First-principles data

HSEsol gives ordered Cd0.5Zn0.5P2 (Pc, No. 7) (remark: without LO-TO splitting) a highest-frequency Γ mode without LO–TO splitting of 490 1/cm.
r2SCAN+rVV10 predicts that NiAs-type platinum monobismuthide (P63/mmc, No. 194) has a net magnetization of 0.0 μB per atom.
DFT (r2SCAN) gives AgPd2Al5O8(OH)2 (P2/m) a density of 5.42 g/cm3, an energy relative to competing phases of 32 meV per atom, an atomisation energy per atom of 5.41 eV/atom and a density of states at the Fermi level of 0.09 per eV per atom.
DFT (r2SCAN) predicts that ZrSnO4 (I41md, No. 109) has a shear modulus μ of 95 GPa and an elastic modulus of 247 GPa.
DFT (r2SCAN) predicts that In2O3 (indium sesquioxide) (Pbcn, No. 60) has a bulk modulus of 183 GPa. As measured, In2O3 (Ia-3) has a bulk modulus of 184 GPa (powder, synchrotron XRD in diamond anvil cell at room temperature).
hybrid DFT (HSE06) gives Ba2AuP (P21/m, No. 11) a theoretical VBM–CBM gap of 1.1 eV.
r2SCAN+rVV10 predicts that Li3MgPt4Te4 (P-43m, No. 215) has a formation energy of -0.7 eV/atom.
derived from AMSET without the carriers' screening of phonons (r2SCAN's bands fitted to HSE06's, with spin-orbit coupling), and from the phonons' Boltzmann equation (r2SCAN+rVV10) predicts that ordered Mg0.25Hg0.5Zn0.25Te (I-42m, No. 121) (temperature: 300) has a peak p-type ZT at 600 K with the lattice thermal conductivity scaled from 300 K of 0.76.
r2SCAN+U gives AlTiBO5 (P21/c) a net magnetization of 0.0 μB per atom.
strained cells' levels (r2SCAN, without spin-orbit coupling) predicts that AgZnAuSiTe4 (I-4, No. 82) (temperature: 300, bands: hse06, carriers: electrons, doping: 19) has a CBM deformation potential E_def of 6.3 eV.
DFT (r2SCAN) predicts that ordered ZnGe0.5Si0.5As2 (I-4, No. 82) has a theoretical VBM–CBM gap of 1.0 eV.
r2SCAN+rVV10 gives Al2SbTe (P-3m1) (temperature: 300) a κ_lat along the highest-conductivity axis (T = 300 K, r2SCAN+rVV10) of 20.4 W/(m K), an average LTC at 300 K excluding isotope scattering, from r2SCAN Boltzmann transport calculations of 15.16 W/(m K), a four-phonon contribution to the total scattering rate of heat-carrying phonons at 300 K (BTE, r2SCAN) of 12.0 %, a phonon mean free path at which the normalized cumulative κL reaches 0.5 (BTE with r2SCAN, T = 300 K) of 112.2 nm, a BTE-calculated LTC along the a axis at 300 K using r2SCAN of 20.45 W/(m K) and a κL along b at 300 K (r2SCAN, phonon BTE) of 20.45 W/(m K).